CaH2O2 in P-3m1, biaxial ε∥ = +1.5%, (0001) plane / PBE+D3(BJ) (remark: doubtful) / d_min(O–first shell): 0.974 angstrom / longest O–X distance (X = first-shell neighbor): 0.974 angstrom
MnFe2PtGe2 in P3m1 / r²SCAN+rVV10 / density of states N(E) averaged over approximately EF ± 0.2 eV: 0.448 states/eV per atom / degree of spin polarisation around EF: -31.12 % / max. atomic spin moment ms: 3.512 μB
PtGe in F-43m / PBEsol / volume: 21 Å3/atom [measured: PtGe (Pnma): volume = 16.14 Å³/atom (diffraction)]
GaAlAs2 in Cm / PBEsol / volume: 23 Å3/atom
B1 ScN, -2.4% strain applied along the [110] axis / PET-OMat-S (machine-learned potential) / volume: 11 Å3/atom [measured: unstrained ScN (Fm-3m): volume = 10.94 Å³/atom (diffraction)]
wurtzite AlSb / LDA / lowest zone-center optical phonon frequency (negative if imaginary): 44.87 cm^-1
Cd2AsI in R3m, at 2 GPa / PBE / calculated band gap Eg: 0.0 eV
Cu3CSe in Pmmm / LDA / volume: 13 Å3/atom
Ga3B2As4Sb in R3m, biaxial ε∥ = +1%, (0001) plane / PET-OMAD-S (machine-learned potential) / volume: 20 Å3/atom
ZnSO4 in F-43m, at 1.5 GPa / MACE-MPA-0 (machine-learned potential) / volume: 20 Å3/atom [measured: ZnSO4 (Pnma) at ambient pressure: volume = 11.48 Å³/atom (diffraction)]
Fe3Pt6Ni2Ag in C2/m, biaxial ε∥ = +1.2%, (010) plane / PBE / total magnetic moment per atom: 1.1 μB/atom
TaMoS2Se2 in P-6m2, +2.4% biaxial strain in the (0001) plane / PBE+D3(BJ) (remark: without LO-TO splitting) / top zone-centre optical mode: 383 cm^-1
AuCu2AsSe4 in P-42m / PET-MAD-S 1.6 (machine-learned potential) / lowest zone-center optical phonon frequency (negative if imaginary): 24.52 cm^-1
beta-Si3N4 / PET-OMAD-S+D3(BJ) (machine-learned potential) / lowest zone-center optical phonon frequency (negative if imaginary): 169.9 cm^-1
AsGaY2N4 in Pm / PBE (remark: doubtful: it includes the strain energy of another functional's geometry) / formation energy: -0.7 eV/atom
LiBSe2 in Cm, at 5 GPa / PBE / volume: 17 Å3/atom
rock-salt ZrN, biaxial ε∥ = +3%, (001) plane / PBEsol (remark: without LO-TO splitting) / top zone-centre optical mode: 520 cm^-1
Li4SnS3O in Cmc21 / PBE / volume: 18 Å3/atom
trigonal Se in P3_221, biaxial ε∥ = -1.6%, (10-10) plane / PBE+D3(BJ) (remark: without LO-TO splitting) / top zone-centre optical mode: 208 cm^-1 [measured: unstrained Se (trigonal, P3121): highest zone-centre phonon = 237 cm⁻¹ (A1 Raman)]
Cd2Zn3Te5 in R3m / HSE03 / calculated Eg^dir: 1.546 eV [measured: Cd0.4Zn0.6Te (alloy, zinc blende, F-43m): optical gap = 1.7 eV (film, direct; thermally evaporated, annealed at 400 C in Ar, UV-VIS-NIR spectroscopy)]
Mg4HfTiO8 in P2221, +1.6% biaxial strain in the (001) plane / PBEsol / volume: 11 Å3/atom
zinc-blende BeS in F-43m / PET-OMat-S+D3(BJ) (machine-learned potential) / volume: 14 Å3/atom
CuS in Fm-3m / PBE / volume: 15 Å3/atom [measured: CuS (P63/mmc): volume = 16.96 Å³/atom (295 K, diffraction)]
Pb2HfZrO6 in P4/mmm / PBEsol+U / calculated band gap Eg: 2.3 eV